Computed values

formula	space group	case	experimental value	theory	remark	result
Mg3BN3	P4/mmm, tetragonal	+1.5% biaxial strain parallel to (001)	unstrained Mg3BN3 (P63/mmc): volume = 12.46 Å³/atom (diffraction)	TPSS	-	volume 11.1 Å³/atom
NaAlSnSe4	I-4	-	-	PET-OMat-S (machine-learned potential)	-	formation energy -0.75 eV/atom
YZn5Sb	P4/mmm	-	-	HSE06 hybrid DFT	without LO-TO splitting	highest zone-center phonon frequency 188 cm-1
KLiHgF6	P312, trigonal	-	-	HSE06 hybrid DFT	-	formation energy -1.69 eV/atom
Ga2SiS	I-42d	+1% uniaxial strain along [100]	-	DD-RSH-CAM	-	calculated smallest direct gap 2.201 eV
Ir3PtRh4	R-3m, rhombohedral	-	-	MACE-MPA-0 (machine-learned potential)	-	elastic Debye temperature 424.8 K
Zr3Sn	Cmcm, orthorhombic	-	Zr3Sn (Pm-3n): volume = 22.31 Å³/atom (diffraction)	r2SCAN+SOC	-	volume 22.3 Å³/atom
PtZn2In	I-4m2, tetragonal	-	-	SevenNet-0 (machine-learned potential)	-	volume 16.5 Å³/atom
BaRh3Ga2	P6/mmm, hexagonal	-	-	DFT (PBEsol)	-	density of states within about 0.2 eV of the Fermi level 0.440 states/eV per atom; shear modulus (Hill average) 62.52 GPa; Young's modulus (Hill average) 161.7 GPa; elastic constant C11 197.9 GPa; elastic constant C12 62.63 GPa; elastic constant C13 112.4 GPa
Y3Au3Ag3Al2Ga	Imm2, orthorhombic	uniaxial [001] strain of +3.6%	-	r2SCAN meta-GGA	without LO-TO splitting	highest zone-center phonon frequency 214 cm-1
Al2BiSbO8	Cmmm, orthorhombic	-	-	HSE06 hybrid DFT	-	calculated band gap 2.41 eV
LaMnSbO6	P312, trigonal	-2% biaxial strain parallel to (10-10)	-	DFT (PBEsol)	-	net magnetic moment 0.33 μB/atom